First-principles data

| Formula | Symmetry | System | Functional | Remark | Result | expt. |
|---|---|---|---|---|---|---|
| Na2LaBiSe2S2 | P2/m | - | r2SCAN meta-GGA | - | theoretical VBM–CBM gap 1.94 eV | - |
| half-Heusler titanium cobalt antimonide | - | +1.5% biaxial strain in (001), no Poisson relaxation | DFT (PBEsol) | - | average nearest-neighbor distance ⟨d_NN⟩ 2.544 Å; shortest Ti–X distance (X in the first shell) 2.544 Å; longest Ti–X distance (X = first-shell neighbor) 2.544 Å | - |
| SrRu2O6 | P-31m | +2.25% shear strain between [1-100] and [0001] | vdW-DF3-opt2 | - | theoretical VBM–CBM gap 0.00 eV | unstrained SrRu2O6 (P-31m): band gap 0.4 eV (single crystal, 10 K, Ru L3 RIXS) |
| titanium zinc indium phosphide Ti4ZnInP2 | P-6m2 | - | rVV10+U | - | theoretical VBM–CBM gap 0.00 eV | - |
| thallium fluoride | P4/nmm | at a pressure of 1.5 GPa | DFT-LDA | - | V/N 18.1 Å³/atom | TlF (P4/nmm) at ambient pressure: volume 21.91 Å³/atom (diffraction) |
| ordered Mg0.25Cd0.5Zn0.25Se | Amm2 | - | PET-OMat-S (machine-learned potential) | - | compression modulus 46 GPa | - |
| Hf2TiS5Se | Cm | uniaxially strained by +4.5% along [100], zero transverse strain | HSE06+D3(BJ) | without LO-TO splitting | top zone-centre optical mode 355 1/cm | - |
| intermetallic TiTaMnNi | F-43m | -1% (001) biaxial strain | r2SCAN+SOC | - | density of states within about 0.2 eV of the Fermi energy 1.071 states/eV per atom; average Fermi velocity 2.774 10⁵ m/s; strain energy per atom 2.096 meV atom⁻¹; average of the two in-plane principal stresses (tension taken as positive) -2.468 GPa | - |
| intermetallic Sc3Ru2Cu | P4/mmm | lattice parameters set to Ti3Ru2Cu values | OFR2 | - | density of states within about 0.2 eV of the Fermi energy 0.537 states/eV per atom | - |
| Pt3TeS2Se3 | Cm | [010] axis strained uniaxially by -3% | r2SCAN+D3(BJ) | doubtful: the gap is so narrow that the bands may be crossed or inverted | theoretical E_g (direct) 0.682 eV | - |
| barium lanthanum tantalum sulfide Ba2LaTaS6 | R-3 | - | DSH | - | theoretical VBM–CBM gap 2.28 eV | - |
| V3CuN | Pm-3m | - | SOGGA11 | without LO-TO splitting | top zone-centre optical mode 706 1/cm | - |
| scandium magnesium oxide Sc2MgO4 | R3m | - | r2SCAN meta-GGA | - | formation energy per atom -3.49 eV/atom | - |
| zinc aluminum selenide | I-42m | - | MS2 | doubtful: it includes the strain energy of another functional's geometry | formation energy per atom -0.88 eV/atom | - |
| intermetallic Zr2IrCo3 | R-3m | - | r2SCAN meta-GGA | - | density of states within about 0.2 eV of the Fermi energy 1.135 states/eV per atom | - |
| HfZr2TiO8 | P-42m | -0.5% biaxial strain in the (100) plane | DFT (PBEsol) | - | lowest optical-branch frequency at the BZ center (negative for an imaginary mode) 118.2 1/cm; average ε_∞ 5.753; long-wavelength index of refraction (isotropic average) 2.398 | - |